Calculated properties

| Formula | Symmetry | Case | measured | Theory | Remark | Result |
|---|---|---|---|---|---|---|
| Zn2SiO4 | Pbam | - | Zn2SiO4 (willemite, R-3): band gap = 5.4 eV | AM05 | - | calculated VBM–CBM gap 2.31 eV |
| CeRhIn₅ | P4/mmm, No. 123 | biaxial ε∥ = -2.4%, (001) plane | unstrained CeRhIn5 (tetragonal HoCoGa5-type, P4/mmm): ordered moment = 0.59 μB (single crystal, for Ce, neutron diffraction refinement) | GGA-PBEsol | - | density of states within about 0.2 eV of the Fermi energy 0.995 states/eV per atom; spin polarization near the Fermi level 45.31 %; largest atomic spin magnetic moment 0.621 Bohr magnetons |
| Li₃Pb | Fm-3m, No. 225 | - | - | r²SCAN | - | bulk modulus B0 27 GPa |
| InGaSe₂ | - | two-dimensional (2D) nanosheet, +1% in-plane biaxial strain | - | GGA-PBEsol | without LO-TO splitting | highest optical phonon frequency at Γ 269 1/cm |
| Mg₅Zn₂O₇ | I4/mmm, No. 139 | +2.4% axial strain along [001] at fixed cross-section | - | GGA-PBE | - | conduction-band effective mass 0.29 mₑ |
| HfGeO4 | Cmmm | - | - | DFT-LDA | - | calculated smallest direct gap 1.367 eV |
| cubic SrF₂ | Fm-3m, No. 225 | biaxial ε∥ = -1.5%, (001) plane | unstrained SrF2 (Fm-3m): volume = 16.26 Å³/atom (diffraction) | DFT-LDA | - | volume 14.8 Å³ per atom |
| Fe₃CoNi₈ | Pmmm, No. 47 | biaxial ε∥ = -1.5%, (100) plane | - | MACE-MPA-0 (machine-learned potential) | - | total energy per atom referenced to zero strain 4.712 meV/atom; mean in-plane stress (negative in compression) -4.687 GPa |
| KNbCl₆ | F-43m, No. 216 | - | - | DFT-LDA | - | volume 26.8 Å³ per atom |
| CuZr | Cmcm | +3% biaxial strain in the (100) plane | - | GGA-PBEsol | - | volume 17.3 Å³ per atom |
| InBiTe | P3m1 | - | - | PET-OMAD-S (machine-learned potential) | - | elastic modulus C44 4.70 GPa |
| VTaO₄ | Cmmm, No. 65 | - | - | GGA-PBE | - | isotropic aggregate VP 6.719 km/s; speed of sound (shear waves, polycrystal) 3.591 km/s; elastic Debye temperature θD 532.4 K |
| Fe₅Pd | P-3m1, No. 164 | - | - | MACE-MPA-0 (machine-learned potential) | not the ground state | lowest zone-centre optic mode frequency (negative when imaginary) -67.93 1/cm |
| SnGeN₂ | Ima2, No. 46 | (001) biaxial strain, ε∥ = -2.25%, ε⊥ = 0 | - | DFT-LDA | - | conduction-band effective mass 0.26 mₑ |
| CoNiSi4 | P4/mmm | -2% uniaxial strain along [001] | - | GGA-PBE | - | density of states within about 0.2 eV of the Fermi energy 0.184 states/eV per atom; total energy per atom referenced to zero strain 1.925 meV/atom; σ_uniaxial (tensile > 0) -2.390 GPa |
| Co₃Cu₃Sn₂ | R-3m, No. 166 | - | - | SevenNet-l3i5 (machine-learned potential) | without LO-TO splitting | highest optical phonon frequency at Γ 236 1/cm |